Simulation summary

We ran rev-vdW-DF2 on GeTiO3 (R-3, #148) (biaxially strained by -3% in the (0001) plane) and found that its length of lattice vector a is 4.860 Å, its lattice constant c is 20.02 Å, its mass density is 4.099 g/cm^3, its mean NN distance is 1.901 Å, its minimum distance from O to its nearest neighbors is 1.890 Å and its longest center-to-vertex distance in the O coordination polyhedron is 2.008 Å.
When Zn5S3SeTe (Imm2, #44) is calculated with GGA-PBEsol, the length of lattice vector a is 3.938 Å, the lattice parameter b is 3.938 Å, the lattice constant c is 27.57 Å, the mass density is 4.891 g/cm^3 and the mean NN distance is 2.384 Å.
We ran GGA-PBE on KLaZrTiO6 (P2/m, #10) (pressure: 6 GPa) and found that its length of lattice vector a is 5.541 Å, its lattice parameter b is 4.033 Å, its lattice constant c is 5.732 Å, its mass density is 5.355 g/cm^3, its mean NN distance is 2.108 Å and its minimum distance from Zr to its nearest neighbors is 2.017 Å.
We ran PBE+U on K4V5O12 (P-3m1, #164) and found that its length of lattice vector a is 5.552 Å and its lattice constant c is 9.830 Å.
We ran DFT-LDA on Ag2PbGeO4 (P-3m1) and found that its length of lattice vector a is 3.256 Å, its lattice constant c is 12.68 Å, its mass density is 7.981 g/cm^3, its mean NN distance is 2.068 Å, its minimum distance from Ge to its nearest neighbors is 2.098 Å and its longest center-to-vertex distance in the Ge coordination polyhedron is 2.098 Å.
When HfMoC (P31m, #157) is calculated with GGA-PBEsol, the length of lattice vector a is 5.379 Å, the lattice constant c is 4.927 Å, the mass density is 11.56 g/cm^3 and the mean NN distance is 2.156 Å.
We ran GGA-PBEsol on Ca2CoAg (P4/mmm, #123) (biaxially strained by +2% in the (001) plane) and found that its length of lattice vector a is 3.510 Å, its lattice constant c is 7.030 Å, its mass density is 4.735 g/cm^3, its mean NN distance is 2.998 Å, its minimum distance from Ag to its nearest neighbors is 3.136 Å and its longest center-to-vertex distance in the Ag coordination polyhedron is 3.515 Å.
When zincblende Si0.5Ge0.5 (F-43m, #216) is calculated with GGA-PBE, the length of lattice vector a is 5.613 Å, the mass density is 3.784 g/cm^3 and the mean NN distance is 2.430 Å.
When Li2MnSiO4 (Fmm2, #42) (biaxially strained by -1% in the (100) plane) is calculated with GGA-PBEsol, the length of lattice vector a is 6.286 Å, the lattice parameter b is 6.186 Å, the lattice constant c is 8.415 Å, the mass density is 3.266 g/cm^3, the mean NN distance is 1.769 Å and the minimum distance from O to its nearest neighbors is 1.649 Å.
We ran GGA-PBEsol on AgCuCd (Imma, #74) ([001] axis strained uniaxially by -1.5%) and found that its length of lattice vector a is 4.990 Å, its lattice parameter b is 5.566 Å, its lattice constant c is 7.085 Å, its mass density is 9.582 g/cm^3, its mean NN distance is 2.652 Å and its minimum distance from Ag to its nearest neighbors is 2.575 Å.
We ran r²SCAN on LaCu2Si2 (I4/mmm, #139) ([110] axis strained uniaxially by +3%) and found that its length of lattice vector a is 4.199 Å, its lattice constant c is 9.783 Å, its mass density is 6.205 g/cm^3, its mean NN distance is 2.577 Å, its minimum distance from La to its nearest neighbors is 3.161 Å and its longest center-to-vertex distance in the La coordination polyhedron is 3.254 Å. When unstrained LaCu2Si2 (ThCr2Si2 type, I4/mmm) is measured, a = 4.152, c = 9.932 Å (powder, 300 K, X-ray diffraction).
We ran r²SCAN on Hf3Nb4C3N4 (Cm) (-0.5% uniaxial strain along [010]) and found that its length of lattice vector a is 10.59 Å, its lattice parameter b is 3.176 Å, its lattice constant c is 9.504 Å, its mass density is 10.43 g/cm^3, its mean NN distance is 2.209 Å and its minimum distance from N to its nearest neighbors is 2.168 Å.
We ran GGA-PBEsol on cubic perovskite BaMoO3 (Pm-3m) and found that its length of lattice vector a is 4.011 Å, its mass density is 7.237 g/cm^3 and its mean NN distance is 2.172 Å. As measured, BaMoO3 (Pm-3m) has a = 4.04 Å (perovskite type) and a density of 7.08 g/cm³ (cubic perovskite, theoretical density).
When Al3N2P (P3m1) is calculated with GGA-PBE, the length of lattice vector a is 3.323 Å, the lattice constant c is 8.450 Å, the mass density is 2.875 g/cm^3 and the mean NN distance is 1.978 Å.
When ordered Sn0.5Ge0.5Te (Pmn21, #31) (pressure: 3 GPa) is calculated with rev-vdW-DF2, the length of lattice vector a is 4.222 Å, the lattice parameter b is 11.62 Å, the lattice constant c is 4.476 Å, the mass density is 6.751 g/cm^3, the mean NN distance is 2.871 Å and the minimum distance from Ge to its nearest neighbors is 2.763 Å.
We ran GGA-PBE on ordered ScGa0.5Al0.5 (Cmmm, #65) (biaxially strained by +0.8% in the (100) plane) and found that its length of lattice vector a is 6.227 Å, its lattice parameter b is 7.828 Å, its lattice constant c is 3.170 Å, its mass density is 4.011 g/cm^3, its mean NN distance is 2.961 Å and its minimum distance from Ga to its nearest neighbors is 2.961 Å.
When InS (C2/m, #12) (biaxially strained by +1% in the (010) plane) is calculated with PBE+D3(BJ), the length of lattice vector a is 11.79 Å, the lattice parameter b is 3.943 Å, the lattice constant c is 4.286 Å, the mass density is 5.244 g/cm^3, the mean NN distance is 2.565 Å and the minimum distance from In to its nearest neighbors is 2.565 Å. When unstrained InS (Pnnm) is measured, the density is 5.18 g/cm³.
We ran GGA-PBEsol on ZrTi7N4 (Cm) (+1% biaxial strain in the (001) plane) and found that its length of lattice vector a is 10.04 Å, its lattice parameter b is 6.145 Å, its lattice constant c is 4.922 Å, its mass density is 5.276 g/cm^3, its mean NN distance is 2.074 Å and its minimum distance from Zr to its nearest neighbors is 2.178 Å.
We ran GGA-PBEsol on vacancy-ordered double perovskite Rb2SnBr6 and found that its length of lattice vector a is 10.62 Å, its mass density is 4.261 g/cm^3, its mean NN distance is 2.870 Å, its minimum distance from Sn to its nearest neighbors is 2.617 Å and its longest center-to-vertex distance in the Sn coordination polyhedron is 2.617 Å. As measured, Rb2SnBr6 (Fm-3m) has a = 10.678 Å (powder X-ray diffraction).
When LiZnAuSn (F-43m) (at 4.5 GPa) is calculated with r²SCAN, the length of lattice vector a is 6.425 Å, the mass density is 9.715 g/cm^3, the mean NN distance is 2.782 Å, the minimum distance from Sn to its nearest neighbors is 2.782 Å, the longest center-to-vertex distance in the Sn coordination polyhedron is 2.782 Å and the volumetric strain is -4.961 %.
When Be2TaScGe2 (P-3m1, #164) (pressure: 4 GPa) is calculated with GGA-PBEsol, the length of lattice vector a is 3.697 Å, the lattice constant c is 6.947 Å, the mass density is 7.859 g/cm^3, the mean NN distance is 2.325 Å and the average Ge-site bond length (3 nearest neighbors) is 2.146 Å.
When AuIn4 (C2/m, #12) ([010] axis strained uniaxially by +1.6%) is calculated with GGA-PBEsol, the length of lattice vector a is 6.124 Å, the lattice parameter b is 3.625 Å, the lattice constant c is 11.04 Å, the mass density is 9.010 g/cm^3, the mean NN distance is 2.930 Å and the minimum distance from Au to its nearest neighbors is 2.804 Å.
When LuScO3 (P3m1, #156) is calculated with GGA-PBE, the length of lattice vector a is 3.484 Å, the lattice constant c is 5.715 Å, the mass density is 7.404 g/cm^3 and the mean NN distance is 2.159 Å.
We ran GGA-PBEsol on CuAgI2 (P-4m2) and found that its length of lattice vector a is 4.329 Å, its lattice constant c is 6.331 Å, its mass density is 5.951 g/cm^3 and its mean NN distance is 2.637 Å.
When Pt2Mo-type VNi2 (Immm, #71) is calculated with GGA-PBEsol, the length of lattice vector a is 2.495 Å, the lattice parameter b is 3.521 Å, the lattice constant c is 7.503 Å, the mass density is 8.479 g/cm^3 and the mean NN distance is 2.487 Å. Experiment gives it a = 2.559, b = 3.549, c = 7.641 Å (diffraction, on the paper's own axes).
We ran rVV10 on Ge2As2Te5 (P-3m1, #164) (P-3m1 ordered phase, 29% dissimilar pairs) and found that its length of lattice vector a is 4.226 Å, its lattice constant c is 16.88 Å, its mass density is 5.934 g/cm^3 and its mean NN distance is 2.961 Å. In experiments on Ge2As2Te5 (trigonal, P-3m1), a = 4.084, c = 17.01 Å and the density is 6.3 g/cm³ (X-ray density).
We ran GGA-PBEsol on Pb4SSe3 (P4/mmm) and found that its length of lattice vector a is 4.279 Å, its lattice constant c is 12.14 Å, its mass density is 8.202 g/cm^3, its mean NN distance is 3.004 Å, its minimum distance from Pb to its nearest neighbors is 2.973 Å and its longest center-to-vertex distance in the Pb coordination polyhedron is 3.096 Å.
We ran GGA-PBEsol on MnFe2Co4Ni5 (Pmmm, #47) (pressure: 8 GPa) and found that its length of lattice vector a is 3.449 Å, its lattice parameter b is 3.459 Å, its lattice constant c is 10.25 Å, its mass density is 9.451 g/cm^3, its mean NN distance is 2.423 Å and its minimum distance from Ni to its nearest neighbors is 2.423 Å.
We ran GGA-PBEsol on Pr2O3 (P-3m1, #164) and found that its length of lattice vector a is 3.780 Å, its lattice constant c is 5.858 Å, its mass density is 7.554 g/cm^3, its mean NN distance is 2.342 Å, its minimum distance from Pr to its nearest neighbors is 2.277 Å and its longest center-to-vertex distance in the Pr coordination polyhedron is 2.604 Å. Experimentally, it has a = 3.85, c = 6 Å (A-type (hexagonal La2O3 type)) and a density of 7.07 g/cm³ (hexagonal, printed as relative density).
We ran GGA-PBE on Y2ScAsN4 (Pmm2) and found that its length of lattice vector a is 3.923 Å, its lattice parameter b is 4.760 Å, its lattice constant c is 6.686 Å, its mass density is 4.704 g/cm^3, its mean NN distance is 2.211 Å and its minimum distance from N to its nearest neighbors is 2.169 Å.
We ran GGA-PBEsol on RuW7 (Im-3m, #229) ([111] axis strained uniaxially by -0.8%) and found that its length of lattice vector a is 6.270 Å, its mass density is 18.70 g/cm^3, its mean NN distance is 2.696 Å, its minimum distance from W to its nearest neighbors is 2.696 Å, its longest center-to-vertex distance in the W coordination polyhedron is 2.721 Å and its average transverse strain is 0.240 %.
We ran GGA-PBEsol on beta-Mo2N (biaxially strained by -1.5% in the (001) plane) and found that its length of lattice vector a is 4.153 Å, its lattice constant c is 8.079 Å, its mass density is 9.817 g/cm^3, its mean NN distance is 2.078 Å, its minimum distance from N to its nearest neighbors is 2.078 Å and its longest center-to-vertex distance in the N coordination polyhedron is 2.090 Å. Experimentally, unstrained Mo2N (tetragonal, I41/amd) has a = 4.2, c = 8.01 Å. Experimentally, unstrained Mo2N (β, tetragonal, I41/amd) has a density of 9.3 g/cm³.